Calculated properties

[DFT (r2SCAN)] KNa11Rh6F36 [R3] (remark: the magnetic order is undecided): maximum local moment m_max = 0.58 μB, saturation magnetisation μ_0M_s = 0.00 T, E(lowest non-FM order) − E(FM) = -1 meV per magnetic atom
[DFT (r2SCAN)] CaTc2Ge2 [I4/mmm]: maximum local moment m_max = 0.96 μB, saturation magnetisation μ_0M_s = 0.00 T, abs((N_↑ − N_↓)/(N_↑ + N_↓)) at E_F = 0.00 %, E(lowest non-FM order) − E(FM) = -7 meV per magnetic atom
[DFT (r2SCAN)] Heusler Co2MnSi [Fm-3m]: maximum local moment m_max = 3.08 μB, saturation magnetisation μ_0M_s = 1.34 T, abs((N_↑ − N_↓)/(N_↑ + N_↓)) at E_F = 100 %, E(lowest non-FM order) − E(FM) = 182 meV per magnetic atom; vs experimental value: ordered moment = 3.57 μB (Heusler, for Mn), saturation magnetisation = 1.282 T (bulk)
[DFT (r2SCAN)] Ag2BiCu4O8 [Cmmm]: maximum local moment m_max = 0.48 μB, saturation magnetisation μ_0M_s = 0.00 T, abs((N_↑ − N_↓)/(N_↑ + N_↓)) at E_F = 0.00 %, E(lowest non-FM order) − E(FM) = -7 meV per magnetic atom
[DFT (r2SCAN)] LiMo2N3 [P6322]: maximum local moment m_max = 1.08 μB, saturation magnetisation μ_0M_s = 0.00 T, E(lowest non-FM order) − E(FM) = -37 meV per magnetic atom
[DFT (r2SCAN)] Cr10Rh3Al2 [I4/mmm] (remark: the magnetic order is undecided): maximum local moment m_max = 2.90 μB, saturation magnetisation μ_0M_s = 0.45 T, abs((N_↑ − N_↓)/(N_↑ + N_↓)) at E_F = 67 %
[DFT (r2SCAN)] Fe2AlB2 [P4/mbm]: maximum local moment m_max = 1.57 μB, saturation magnetisation μ_0M_s = 0.79 T, abs((N_↑ − N_↓)/(N_↑ + N_↓)) at E_F = 81 %, E(lowest non-FM order) − E(FM) = 67 meV per magnetic atom; vs experimental value: Fe2AlB2 (orthorhombic Fe2AlB2 type, Cmmm): ordered moment = 1.4 μB (for Fe, neutron powder diffraction); FeAl0.5B (alloy, Cmmm): saturation moment per atom = 0.488 μB (5 K, SQUID saturation magnetization)
[DFT (r2SCAN)] Mg12Hf11CrB47C [Cm]: maximum local moment m_max = 2.11 μB, saturation magnetisation μ_0M_s = 0.00 T, abs((N_↑ − N_↓)/(N_↑ + N_↓)) at E_F = 0.00 %, E(lowest non-FM order) − E(FM) = -55 meV per magnetic atom
[DFT (r2SCAN)] U3Ni3As4 [I-43d]: maximum local moment m_max = 1.94 μB, saturation magnetisation μ_0M_s = 0.39 T, E(lowest non-FM order) − E(FM) = 1 meV per magnetic atom
[r2SCAN+rVV10] ScNbBi2 [P-3m1]: maximum local moment m_max = 0.99 μB, saturation magnetisation μ_0M_s = 0.00 T, abs((N_↑ − N_↓)/(N_↑ + N_↓)) at E_F = 0.00 %, E(lowest non-FM order) − E(FM) = -69 meV per magnetic atom
[r2SCAN+rVV10] Cs2Ba [P6_3/mmc]: maximum local moment m_max = 0.11 μB, saturation magnetisation μ_0M_s = 0.01 T, abs((N_↑ − N_↓)/(N_↑ + N_↓)) at E_F = 1 %
[DFT (r2SCAN)] Y3NiPd [C2/m]: maximum local moment m_max = 0.09 μB, saturation magnetisation μ_0M_s = 0.05 T, abs((N_↑ − N_↓)/(N_↑ + N_↓)) at E_F = 13 %, E(lowest non-FM order) − E(FM) = 11 meV per magnetic atom